Computed values

Cu3NbS2Te2 (No. 35) was studied in DD-RSH-CAM, where its calculated widest gap near the Fermi level equals 1.915 eV and its calculated gap between filled and empty levels equals 1.915 eV.
A neutral lithium interstitial defect in ordered Cd0.5Zn0.5In2O4 (No. 12) (28 atoms per supercell) was studied in HSE06 hybrid DFT, where its calculated widest gap near the Fermi level equals 1.500 eV and its calculated gap between filled and empty levels equals 0.000 eV.
The (11-20) surface plane of KVSe2 (No. 194) (5.2 Å thin film) was studied in WC (remark: doubtful: the cells may differ in a second way, such as a distortion that only some of them made, so their differences needn't come from the stated change), where its electron affinity equals 3.41 eV.
Sr2Ga3 (No. 63) was studied in PET-OMAD-S (machine-learned potential), where its bulk modulus equals 34 GPa.
A neutral phosphorus vacancy (site 6 of 6) in In3Ga4P6As (No. 8) (28 atoms per supercell) was studied in r2SCAN meta-GGA, where its mean outward shift of the defect site's first shell of neighbours equals -0.215 Å and its largest shift of a host atom equals 0.473 Å.
The (11-20) surface plane of Hf2InC (No. 160) (9.8 Å thin film) was studied in GGA-PBEsol, where its surface energy equals 2.38 J/m2.
Within GGA-PBEsol, the (010) surface of In2MnZr2S6 (C2/m) (16.3 Å film) (remark: not the ground state) is found to have a net magnetic moment of 0.45 μB/atom.
A calcium substitutional on chromium (12-fold site) in Cr23C6 (No. 225) (1/23 substitution) was studied in SevenNet-l3i5 (machine-learned potential), where its substitution energy equals 2.56 eV.
The (001) surface of Al2VO5 (Cmcm) (4.8 Å film) was studied in HSE06 hybrid DFT, where its net magnetic moment equals 0.12 μB/atom.
A neutral aluminum vacancy (site 2 of 3) in Ga2Al4AsSb5 (No. 25) (24-atom cell, chemical potentials of the pure elements) was studied in PET-OMAD-S+D3(BJ) (machine-learned potential), where its formation energy equals 2.11 eV.
The (1 0 0) surface plane of ordered Mg0.5Hg0.5S (No. 33) (3.5 Å thin film) was studied in vdW-DF2, where its ionization energy equals 5.92 eV.
The (001) surface of V2TiO5 (Cmcm) (14.6 Å film) was studied in r2SCAN meta-GGA, where its net magnetic moment equals 0.50 μB/atom.
Within DFT-LDA, Ca2IrRh3 (No. 166) is found to have a density of states within about 0.4 eV of the Fermi level of 1.118 states/eV per atom.
The (0 1 0) surface plane of ordered MoP1.5As0.5 (No. 8) (7.9 Å thin film) was studied in BEEF-vdW, where its work function equals 4.59 eV.
Within GGA-PBEsol, a neutral In interstitial in Y6In2CO (Fm-3m) (30-atom cell, from the pure elements) is found to have a formation energy of 3.62 eV.
The (1 1 0) surface plane of full-Heusler Ba2AuSb (11.5 Å thin film) was studied in GGA-PBEsol, where its ionization energy equals 3.07 eV.
An antimony substitutional on lithium in α-Li2O (1/16 substitution) was studied in GGA-PBEsol, where its calculated widest gap near the Fermi level equals 1.242 eV and its calculated gap between filled and empty levels equals 1.242 eV. Experiment gives undoped Li2O (Fm-3m) a band gap of 8.0 eV.
The (1 0 0) surface plane of CaRh2GaSi (No. 129) (4.1 Å thin film) was studied in HISS, where its density of states within about 0.2 eV of the Fermi level equals 0.477 states/eV per atom.
A copper substitutional on cadmium in ordered Mg0.75Cd0.25Se (No. 215) (1/8 substitution) was studied in HSE06 hybrid DFT (remark: doubtful: it includes the strain energy of another functional's geometry), where its substitution energy equals 1.94 eV.
Within DFT-LDA, Ti15AgC16 (No. 229) is found to have a density of states within about 0.4 eV of the Fermi level of 0.219 states/eV per atom.
YRu4As10P2 (No. 1) was studied in SevenNet-l3i5 (machine-learned potential), where its shear modulus (Hill average) equals 32.46 GPa, its Young's modulus (Hill average) equals 89.60 GPa, its highest zone-centre vibration of the computed cell equals 340.9 cm⁻¹, its energy of mixing from YRu4P12 and YRu4As12 in the Im-3 structure equals -4.832 meV/atom, its Poisson's ratio (Hill average) equals 0.380 and its longitudinal speed of sound in a polycrystal equals 4.879 km/s.
A mercury substitutional on aluminum in MoRuAl (No. 107) (1/9 substitution) was studied in r2SCAN meta-GGA, where its density of states within about 0.4 eV of the Fermi level equals 0.519 states/eV per atom.
A neutral iron vacancy in CsFeF4 (No. 129) (24 atoms per supercell) was studied in HSEsol (remark: not the ground state), where its calculated widest gap near the Fermi level equals 2.040 eV, its calculated gap between filled and empty levels equals 2.040 eV, its net spin moment of the cell equals 14 μB and its largest spin moment on one atom equals 4.365 μB.
Ti4FeNi (Cmmm) was studied in HSE06 hybrid DFT (remark: doubtful: it includes the strain energy of another functional's geometry), where its formation energy equals -0.06 eV/atom.